Calculated properties

Crystal & Symmetry & Case & Theory & Result & expt. \\
\hline
SnGeSiN4 & Pm & under uniaxial strain of -1% in the [100] direction & DFT (PBEsol) & lattice constant a 7.868 Å; lattice constant b 3.125 Å; lattice constant c 8.117 Å; density 5.161 g/cm³; mean distance to the nearest neighbour 1.828 Å; shortest distance from Ge to its first shell of neighbours 1.816 Å & - \\
LiHfZr2 & Pmm2 & -0.75% uniaxial strain along [001] & DFT (PBEsol) & lattice constant a 3.025 Å; lattice constant b 5.055 Å; lattice constant c 5.458 Å; density 7.318 g/cm³; mean distance to the nearest neighbour 3.025 Å; shortest distance from Li to its first shell of neighbours 3.025 Å & - \\
CsCl-type MgRh & Pm-3m & - & DFT (PBEsol) & lattice constant a 3.084 Å; density 7.201 g/cm³; mean distance to the nearest neighbour 2.671 Å & a = 3.099 Å (X-ray powder diffraction) \\
Y2BiTaO7 & Imma & - & DFT (PBE) & lattice constant a 7.473 Å; lattice constant b 7.666 Å; lattice constant c 10.84 Å; density 7.273 g/cm³; mean distance to the nearest neighbour 2.123 Å & - \\
cubic CaF2 & - & - & DFT (PBE) & lattice constant a 5.510 Å; density 3.101 g/cm³; mean distance to the nearest neighbour 2.386 Å & a = 5.46 Å (fluorite, 298 K), density 3.1 g/cm³ (fluorite, specific gravity of mineral) \\
chalcopyrite CuGaTe2 & I-42d & +0.8% biaxial strain in the (001) plane & DFT (PBE) & lattice constant a 6.145 Å; lattice constant c 12.06 Å; density 5.665 g/cm³; mean distance to the nearest neighbour 2.623 Å; shortest distance from Ga to its first shell of neighbours 2.691 Å; longest distance from Ga to its first shell of neighbours 2.691 Å & unstrained CuGaTe2 (I-42d): a = 6.024, c = 11.924 Å (X-ray diffraction); unstrained CuGaTe2 (chalcopyrite, I-42d): density 5.99 g/cm³ \\
LaLuO3 & P3m1 & (0001) biaxial strain, ε = +1.5% & DFT (PBEsol) & lattice constant a 3.785 Å; lattice constant c 5.754 Å; density 8.418 g/cm³; mean distance to the nearest neighbour 2.259 Å; shortest distance from Lu to its first shell of neighbours 2.099 Å; longest distance from Lu to its first shell of neighbours 2.211 Å & - \\
MgAuGa & P-62m & +2% biaxial strain in the (11-20) plane & DFT (r2SCAN) & lattice constant a 7.442 Å; lattice constant c 3.453 Å; density 8.908 g/cm³; mean distance to the nearest neighbour 2.711 Å; shortest distance from Mg to its first shell of neighbours 2.788 Å; longest distance from Mg to its first shell of neighbours 3.453 Å & unstrained MgAuGa (P-62m): a = 7.368, c = 3.374 Å (296 K, X-ray diffraction) \\
FeSi-type RuSi & - & - & DFT (PBE) & lattice constant a 4.739 Å; density 8.058 g/cm³; mean distance to the nearest neighbour 2.400 Å; shortest distance from Ru to its first shell of neighbours 2.400 Å; longest distance from Ru to its first shell of neighbours 2.903 Å & a = 4.73 Å (FeSi type (B20)), density 8.25 g/cm³ (FeSi type) \\
W3VS4Se4 & P-6m2 & - & PBE+D3(BJ) & lattice constant a 3.216 Å; lattice constant c 24.53 Å; density 7.910 g/cm³; mean distance to the nearest neighbour 2.457 Å & - \\
Zr4GeAlC2 & P-6m2 & - & DFT (PBE) & lattice constant a 3.332 Å; lattice constant c 14.18 Å; density 5.951 g/cm³; mean distance to the nearest neighbour 2.473 Å & - \\
B2NP & P3m1 & - & DFT (PBEsol) & lattice constant a 2.876 Å; lattice constant c 4.853 Å; density 3.183 g/cm³; mean distance to the nearest neighbour 1.689 Å; shortest distance from P to its first shell of neighbours 1.844 Å; longest distance from P to its first shell of neighbours 1.974 Å & - \\
ZrSi2 & I4/mmm & - & DFT (PBE) & lattice constant a 3.285 Å; lattice constant c 9.184 Å; density 4.938 g/cm³; mean distance to the nearest neighbour 2.668 Å & ZrSi2 (orthorhombic, Cmcm): density 4.88 g/cm³ (theoretical density) \\
Sn3SiC2 & P3m1 & +2.4% biaxial strain in the (0001) plane & r2SCAN+rVV10 & lattice constant a 3.328 Å; lattice constant c 12.28 Å; density 5.753 g/cm³; mean distance to the nearest neighbour 2.136 Å; shortest distance from C to its first shell of neighbours 1.488 Å; longest distance from C to its first shell of neighbours 1.488 Å & - \\
Zn2Cr3SbO8 & C2/m & - & PBE+U & lattice constant a 10.51 Å; lattice constant b 6.100 Å; lattice constant c 6.262 Å; β of the conventional cell 124.0 ° & - \\
HfZrSe3Te & P3m1 & -1% biaxial strain in the (0001) plane & r2SCAN+D3(BJ) & lattice constant a 3.775 Å; lattice constant c 12.74 Å; density 6.698 g/cm³; mean distance to the nearest neighbour 2.703 Å; shortest distance from Se to its first shell of neighbours 2.642 Å; longest distance from Se to its first shell of neighbours 2.689 Å & - \\